Calculated properties

Cd3HgSe2Te2 (space group #35) was studied in PBEsol+D3, where its formation enthalpy equals -0.28 eV atom⁻¹.
GaAl2P3 (space group C2221) was studied in LDA (remark: doubtful: it includes the strain energy of another functional's geometry), where its formation enthalpy equals -0.54 eV atom⁻¹.
Within r²SCAN, SnLa6SiC2 (space group #225) is found to have a formation enthalpy of -0.52 eV atom⁻¹.
MgBa2H6 (space group #164) was studied in PBEsol, where its formation enthalpy equals -0.52 eV atom⁻¹.
Within PBEsol, Pt4Ni3Al (space group #139) is found to have a formation enthalpy of -0.38 eV atom⁻¹.
BiY2SbO8 (space group #65) was studied in LDA, where its formation enthalpy equals -2.51 eV atom⁻¹.
Within RPA@r2SCAN, NbKO3 (space group #99) is found to have a formation enthalpy of -2.69 eV atom⁻¹. As measured, NbKO3 (orthorhombic perovskite, Amm2) has a formation enthalpy of -1336 kJ/mol (powder, 298 K, oxide melt solution calorimetry with thermochemical cycle).
Within LDA, Hf4Zr (space group I4/m) is found to have a formation enthalpy of 0.06 eV atom⁻¹.
Al4Pd2Ir (space group #65) was studied in rev-vdW-DF2, where its formation enthalpy equals -0.80 eV atom⁻¹.
Within MACE-MPA-0 (machine-learned potential), Ag3NO3Se (space group #161) is found to have a formation enthalpy of -0.15 eV atom⁻¹.
Within PBEsol, MgLi2GeS4 (space group #82) is found to have a formation enthalpy of -1.06 eV atom⁻¹.
Within PBEsol, Zr6RhNi (space group Pm-3) is found to have a formation enthalpy of -0.21 eV atom⁻¹.